## RbSnF3 [Pm-3m], on the lattice of CsSnF3
r2SCAN meta-GGA results
computed band gap: 1.98 eV

## lead(II) chloride [P42/mnm], on the lattice of CaCl2
GLLB-SC results
computed band gap: 4.29 eV
experiment: unstrained PbCl2 (orthorhombic, Pnma): band gap = 4.88 eV (298 K)

## Hg2Mn2N [Cmmm], on the lattice of Mg2Mn2N
DFT (PBE) results
computed band gap: 0.00 eV

## B1 lutetium monosulfide, -1% biaxial strain in the (110) plane
DFT (PBEsol) results
computed band gap: 0.00 eV

## layered perovskite Sr2MoO4 [I4/mmm], -2.4% uniaxial strain along [110]
DFT (PBE) results
computed band gap: 0.00 eV
experiment: unstrained Sr2MoO4 (I4/mmm): band gap = 0 eV (a metal, no gap)

## CuCdSn2O6 [R3]
DFT (PBEsol) results
computed band gap: 0.00 eV

## In2GaAlO6 [P-6m2], +3.6% biaxial strain in the (0001) plane
PBE+D3(BJ) results
computed band gap: 1.29 eV

## RuPd2NiGe2 [P-4m2]
DFT (PBE) results
computed band gap: 0.00 eV

## zinc-blende GaSb [F-43m], +1.6% biaxial strain in the (110) plane
revPBE results
computed band gap: 0.00 eV
experiment: unstrained GaSb (cubic, F-43m): band gap = 0.72 eV (300 K)

## zinc-blende SiGe
HSE06 hybrid DFT results
computed band gap: 1.15 eV
experiment: Si0.5Ge0.5 (alloy, amorphous): optical gap = 1.43 eV (film, hydrogenated a-Si,Ge:H, about 50 at.% Ge, magnetron sputtered, Tauc plot)

## Cd2HgSe3 [I-4m2]
DFT (PBE) results
remark: doubtful: the gap is so narrow that the bands may be crossed or inverted
computed band gap: 0.12 eV

## Ga2AlP2Sb [Imm2], -0.75% biaxial strain in the (001) plane
GLLB-SC results
computed band gap: 1.46 eV

## NiSi2 [I4/mcm]
DFT (PBE) results
computed band gap: 0.00 eV

## Ga3AlO6 [Cm], at 7.5 GPa
GLLB-SC results
computed band gap: 5.15 eV
experiment: Al0.5Ga1.5O3 (alloy, monoclinic beta, C2/m): band gap = 5.15 eV (film, XPS energy loss onset)

## HfPtS2Se2 [Pm], +4.5% shear strain between [010] and [100]
DFT (PBE) results
computed band gap: 0.39 eV

## AlNbO2Se2 [Cmmm]
TPSS results
computed band gap: 0.00 eV